HSE gives Co$_\text{Pt}$ in PtAl$_{5}$ in I4/mcm, no. 140 (substituted fraction x = 1/4) (remark: doubtful) a density of states within about 0.4 eV of the Fermi energy of 0.199 states/eV per atom.

PBEsol+SOC predicts that D019 Fe$_{3}$Ge has a density of states within about 0.4 eV of the Fermi energy of 0.812 states/eV per atom, a maximum local spin moment of 2.194 μ_B and a highest atom-resolved orbital moment m$_{L}$ in absolute value of 0.056 μ_B. As measured, Fe3Ge (P63/mmc) has an ordered moment of 2 μB (hexagonal kagome, Mn3Sn type, for Fe).